Calculated properties

We ran DFT-PBE on Al4As3P [P-43m] and found that its static εr is 11. When the (0001) surface of quartz (silica) [P3121] (t_film = 5.5 Å) is calculated with DFT-PBEsol, the surface energy γ is 2.4 J/m^2. In experiments on SiO2 (quartz, P3121), the mean surface energy is 0.78 J/m² (powder). We ran DFT-PBEsol on neutral magnesium on the calcium site in CaMgSi (calcium magnesium silicide) [Pnma] (24-atom supercell, referenced to the pure elements) and found that its energy of formation is 1.1 eV. When the (010) surface of TaNbAsP [Imm2] (t_film = 5.2 Å) is calculated with PW91, the electronic DOS in a window of about ±0.2 eV centered on the Fermi energy is 0.984 states/eV per atom. We ran r²SCAN+D3(BJ) on a neutral vacancy on the indium sublattice (next to 1 As and 3 Sb) in In5P2AsSb2 [Cm] (30 atoms/cell) (remark: doubtful: the moment doesn't fit the electron count, so bands are partly filled on this k-mesh) and found that its total magnetization of the cell is 0.777 μ_B and its maximum site-projected spin moment is 0.142 μ_B. When the (100) surface of trirutile magnesium antimonate (t_film = 9.4 Å) is calculated with HSEsol, the CBM depth below vacuum is 6.1 eV. We ran CHGNet 0.3.0 (machine-learned potential) on ilmenite-type nickel(II) titanate and found that its elastic constant C44 is 55.67 GPa, its Poisson's ratio (Hill) is 0.332, its vL (polycrystal) is 6.687 km s⁻¹, its transverse elastic wave velocity in the polycrystal is 3.352 km s⁻¹ and its Debye temperature from elastic constants is 513.1 K. When Sn2SiGeO8 [Pm] is calculated with DFT-PBE, the formation enthalpy is -1.8 eV atom⁻¹. When As substituting for Se in HfReS2Se2 [P-6m2] (under +2.4% of biaxial strain in the (0001) plane (on the ordered crystal's own axes), 1 in 8) is calculated with rev-vdW-DF2, the electronic DOS in a window of about ±0.4 eV centered on the Fermi energy is 0.467 states/eV per atom. When Cu2TlSe2 [I4/mmm] is calculated with DFT-PBE, the electronic DOS in a window of about ±0.2 eV centered on the Fermi energy is 0.446 states/eV per atom. We ran DFT-r2SCAN on AgInTe2 (silver indium telluride) [R-3m] and found that its electronic DOS in a window of about ±0.2 eV centered on the Fermi energy is 0.477 states/eV per atom and its average electron speed at the Fermi level is 6.150 10⁵ m/s. We ran SevenNet-0 (machine-learned potential) on a neutral vacancy on the oxygen sublattice (next to 2 Hf and 1 Nb) in TiHf2NbO8 [Pmmm] (36-atom supercell, referenced to the pure elements) and found that its energy of formation is 6.2 eV. We ran DFT-PBEsol on a neutral vacancy on the phosphorus sublattice (next to 1 Mo, 4 Ta and 1 W) in Ta2WMoP4 [Amm2] (24 atoms/cell) and found that its electronic DOS in a window of about ±0.4 eV centered on the Fermi energy is 0.449 states/eV per atom. When the (100) surface of InAl2Sb3 [Imm2] (t_film = 8.9 Å) is calculated with DFT-PBEsol, the theoretical direct band gap is 0.873 eV. We ran SevenNet-l3i5 (machine-learned potential) on AlB2P2As [P3m1] (remark: doubtful: it relaxed to a cell whose proportions differ from the given one's by over 8%) and found that its shear modulus (VRH average) is 45.00 GPa, its Young's modulus (Voigt–Reuss–Hill average) is 121.5 GPa, its elastic constant C11 is 199.2 GPa, its elastic constant C12 is 84.01 GPa, its elastic constant C13 is 105.4 GPa and its elastic constant C33 is 242.4 GPa. We ran DFT-HSE06 on indium at the tungsten position (site 2 of 2) in W3MoS8 [P-6m2] (1 out of 12) (remark: doubtful: the moment doesn't fit the electron count, so bands are partly filled on this k-mesh) and found that its theoretical largest spacing between adjacent energy levels near the Fermi level is 0.322 eV, its theoretical energy separation between the highest filled and lowest empty states is 0.000 eV, its total magnetization of the cell is 0.519 μ_B and its maximum site-projected spin moment is 0.077 μ_B. Experimentally, Mo0.25W0.75S2 (alloy, P63/mmc) has a band gap of 2.27 eV (1 layer, 300 K, scanning tunnelling spectroscopy). We ran revPBE+D3(BJ) on the (11-20) surface of KHgSb [P63/mmc] (t_film = 7.2 Å) and found that its theoretical band gap Eg is 0.3 eV. Measurements on KHgSb (P63/mmc) find a band gap of 0.2 eV (roughly, an indirect gap, at 10 K, by angle-resolved photoemission, on a single crystal). We ran SevenNet-l3i5 (machine-learned potential) on HfZrGe2O8 [I-4m2] and found that its volume per atom is 12 Å3/atom. We ran DFT-r2SCAN on In2Al3As3P2 [Imm2] (remark: doubtful: it includes the strain energy of another functional's geometry) and found that its mixing enthalpy with respect to Imm2 In2Al3P5 and Imm2 In2Al3As5 is 3.319 meV atom⁻¹. When C substituting for N in Mn2Co2N [Cmmm] (1 in 5) is calculated with DFT-r2SCAN, the electronic DOS in a window of about ±0.4 eV centered on the Fermi energy is 0.570 states/eV per atom, the spin polarization ratio near the Fermi energy is -14.15 %, the total magnetization of the cell is 39.75 μ_B and the maximum site-projected spin moment is 2.528 μ_B. We ran DFT-r2SCAN on the (110) surface of RuCuAl [F-43m] (6.0 Å film) and found that its WF is 4.5 eV. When the (010) surface of SiGe [Cm] (7.9-Å-thick slab passivated with hydrogen) is calculated with DFT (LDA), the theoretical direct band gap is 1.187 eV. When the (11-20) surface of TaVC [P3m1] (t_film = 7.5 Å) is calculated with DFT-PBEsol, the WF is 3.6 eV. We ran PET-OMAD-S (machine-learned potential) on the (010) surface of AlH3 (alane) [Pnnm] (t_film = 11.0 Å) and found that its surface energy γ is 0.5 J/m^2.